compound, symmetry, system, functional, volume [Å³ per atom], measured
LaAlO3, P63/mmc, -, AM05, 13.4, LaAlO3 (Pm-3m): volume 11.11 Å³/atom (diffraction)
trigonal GaPbIO6, P312, (0001)-plane biaxial strain: +1%, MACE-MPA-0 (machine-learned potential), 14.8, -
orthorhombic SrO4Br2, Ccce, -, HSE06+D3, 17.9, -
tetragonal Ag2AlBS4, I-4, (001)-plane biaxial strain: -1.5%, r2SCAN meta-GGA, 18.5, -